First-principles data

Task: estimate the r2SCAN meta-GGA result for a neutral missing tin atom (v_Sn) in a sheet of ZrSn₂S₆ (27-site supercell).
Answer: thickness excluding van der Waals radii 3.249 Å, average displacement of first-nearest-neighbor atoms away from the defect site -0.336 Å and greatest distance moved by any host atom 2.044 Å

Task: estimate the PBE+D3(BJ) result for a 2D form of In₂Ga₄Se₃S₃ (Cm, #8) (N = 2 layers) (remark: doubtful).
Answer: EA 4.4 eV

Q: What does DFT (PBE) give for a neutral oxygen interstitial defect (Oᵢ) in Ge₃Si₅ (R3m, #160) (32-site supercell, μ_Ge at the Ge-rich limit)?
A: The formation enthalpy is -1.8 eV.

Task: estimate the DFT (PBE) result for a neutral missing nitrogen atom (v_N) (6-fold site) in Ba₂Zr₂N₃F₃ (P4̄m2, #115) (30-site supercell).
Answer: average displacement of first-nearest-neighbor atoms away from the defect site -0.079 Å and greatest distance moved by any host atom 0.166 Å

Q: What does r2SCAN meta-GGA give for the (010) PdSeS surface (Pca2₁, #29) (t_film = 5.7 Å)?
A: The EA is 4.5 eV.

Task: estimate the SevenNet-0 (machine-learned potential) result for a neutral hydrogen interstitial defect (Hᵢ) in TiNbAl₆ (C2/m, #12) (24-atom cell, μi = μi(pure element)).
Answer: formation enthalpy 0.5 eV

Task: estimate the HSE06@PBE result for the (110) zinc-blende ZnS surface (F4̄3m, #216) (t_film = 3.9 Å).
Answer: ionization energy 7.0 eV
Experiment gives it an ionisation energy of 7.5 eV ((110) face, photoemission).

Q: What does r2SCAN+rVV10 give for the (111) surface of L12 Fe3Ga (Pm-3m) (8.3 Å film) (remark: doubtful: it includes the strain energy of another functional's geometry)?
A: The surface formation energy is 2.3 J m-2.

Task: estimate the DFT (PBE) result for the (0001) surface of gray antimony (Sb) (t_film = 14.7 Å).
Answer: WF 4.0 eV
In the lab, Sb (R-3m) shows a work function of 4.56 eV (mean of literature values, surface cleanliness less certain).

Q: What does DFT-LDA give for the (10-10) surface of wurtzite MgO (P63mc) (11.4 Å film) (remark: doubtful: it includes the strain energy of another functional's geometry)?
A: The surface formation energy is 1.5 J m-2.
Experimentally, MgO (Fm-3m) has a mean surface energy of 1 J/m² (298 K).

Q: What does MEAM (force field) give for the (001) cobalt metal surface (Fd3̄m, #227) (t_film = 4.3 Å)?
A: The surface formation energy is 2.0 J m-2.
When Co (phase not stated) is measured, the mean surface energy is 2.282 J/m² (high temperature, printed temperature unit doubtful).

Q: What does DFT (PBEsol) give for a neutral Ni vacancy in NiS (P42/mmc) (32-atom cell, S-rich)?
A: The formation enthalpy is 0.9 eV.

Q: What does rSCAN give for a neutral antimony-on-gold antisite (Sb_Au) in AuIn₂Sb₂ (P1̄, #2) (30-site supercell)?
A: The DOS near EF (about ±0.4 eV) is 0.374 states/eV per atom.

Q: What does DFT (PBE) give for the (010) Cd₂Hg₃Se₂Te₃ surface (Cm, #8) (t_film = 4.6 Å)?
A: The ionization energy is 5.3 eV.

Q: What does PBE+D3(BJ) give for niobium incorporated on the tungsten sublattice (Nb_W) (site 1 of 3) in W₂Se₃S (Cm, #8) (with 8.33% niobium)?
A: The a-axis lattice constant is 11.32 Å, the unit-cell parameter b is 6.537 Å, the c is 7.276 Å, the mean dopant–neighbour distance over the 6 closest atoms is 2.548 Å and the volumetric strain based on volume per atom is -0.221 %.

Task: estimate the DFT (PBEsol) result for the (100) NaZnAs surface (P4/nmm, #129) (t_film = 6.2 Å).
Answer: average nearest-neighbor distance 2.639 Å, distance between the top and bottom atomic planes of the slab 4.520 Å and shortest interatomic contact 2.391 Å

Q: What does WC give for the (010) Nb₄As₃P surface (Cm, #8) (t_film = 6.8 Å)?
A: The DOS near EF (about ±0.2 eV) is 0.498 states/eV per atom.

Task: estimate the DFT-LDA result for Hg₂ZnSeTe₂ (Imm2, #44).
Answer: volume 30 Å³/atom

Task: estimate the DFT (PBEsol) result for the (001) ZrTa₂C₃ surface (I4/mmm, #139) (t_film = 13.5 Å).
Answer: WF 3.8 eV

Task: estimate the HSE06@PBE result for the (0001) CaMg₂Sb₂ surface (P3̄m1, #164) (t_film = 14.9 Å).
Answer: calculated direct gap Eg,dir 2.318 eV

Q: What does DFT (PBEsol) give for K₂PtC₂ (P3̄m1, #164)?
A: The calculated largest spacing between adjacent energy levels near the Fermi level is 0.852 eV and the calculated energy separation between the highest filled and lowest empty states is 0.852 eV.

Task: estimate the MACE-MPA-0 (machine-learned potential) result for the (112̄0) ZrNbCN surface (R3m, #160) (t_film = 8.0 Å).
Answer: surface formation energy 2.5 J m-2

Q: What does r2SCAN meta-GGA give for the (010) InGa₄AlN₆ surface (Cm, #8) (t_film = 14.7 Å)?
A: The ionization energy is 6.2 eV.

Q: What does PBE+D3(BJ) give for phosphorus incorporated on the selenium sublattice (P_Se) (site 2 of 2) in InGa₃Se₂S₂ (P3m1, #156) (on 1 of 8 sublattice sites)?
A: The calculated largest spacing between adjacent energy levels near the Fermi level is 0.308 eV and the calculated energy separation between the highest filled and lowest empty states is 0.000 eV.

Task: estimate the PBE+D3(BJ) result for Se substituting for Te in HfSiTe (P4/nmm) (1 in 8).
Answer: DOS near EF (about ±0.4 eV) 0.182 states/eV per atom

Q: What does DFT (PBEsol) give for Mg₃CdZn₄O₈ (P3m1, #156)?
A: The formation energy per atom is -1.9 eV per atom.

Task: estimate the MACE-MPA-0 (machine-learned potential) result for a neutral oxygen interstitial defect (Oᵢ) in ZnAg₃ (P6₃/mmc, #194) (24-site supercell, μ_Ag at the Ag-rich limit).
Answer: formation enthalpy -0.6 eV

Q: What does CHGNet 0.3.0 (machine-learned potential) give for Cd₃ZnS₂Se₂ (Cm, #8)?
A: The volume is 26 Å³/atom.

Q: What does MACE-MPA-0 (machine-learned potential) give for Al₅Sb₃PAs (P1, #1)?
A: The formation energy per atom is -0.3 eV per atom.

Q: What does DFT (PBEsol) give for yttrium indate (R32, #155)?
A: The static dielectric constant κ is 15.
When YInO3 (P63cm) is measured, the static permittivity is 10 (295 K, impedance spectroscopy).

Task: estimate the PET-OMAD-S (machine-learned potential) result for boron incorporated on the carbon sublattice (B_C) (site 1 of 5) in 15R-carborundum (R3m, #160) (on 1 of 20 sublattice sites).
Answer: substitution energy E_sub 2.0 eV

Task: estimate the HSEsol result for wurtzite aluminum monophosphide (P6₃mc, #186).
Answer: calculated largest spacing between adjacent energy levels near the Fermi level 2.593 eV and calculated energy separation between the highest filled and lowest empty states 2.593 eV
Experimentally, AlP (F-43m) has a band gap of 2.45 eV (300 K).